DFT results

At the r²SCAN level, SiGeN2O in P21 shows an average volume per atom of 12.8 Å³ per atom.
According to GGA-PBEsol, ordered Sn0.5Ge0.5Te in Cm has an average volume per atom of 28.4 Å³ per atom.
At the GGA-PBEsol level, zinc blende HgS shows an average volume per atom of 25.6 Å³ per atom. In experiments on it, the volume is 25.05 Å³/atom (diffraction).
At the PBE+D3(BJ) level, ZrSnS2Se2 in Pm shows an average volume per atom of 23.7 Å³ per atom.
According to r²SCAN, thortveitite-type Mg2As2O7 has an average volume per atom of 11.8 Å³ per atom. When it is measured, the volume is 11.77 Å³/atom (diffraction).
According to PET-MAD-S 1.6 (machine-learned potential), ordered GaSb0.25P0.75 in P-43m has an average volume per atom of 22.2 Å³ per atom.
According to r²SCAN, TiSi2O6 in C2 has an average volume per atom of 14.3 Å³ per atom.
At the PET-OMat-S+D3(BJ) (machine-learned potential) level, Bi4Se2S3Te in Cm shows an average volume per atom of 27.8 Å³ per atom.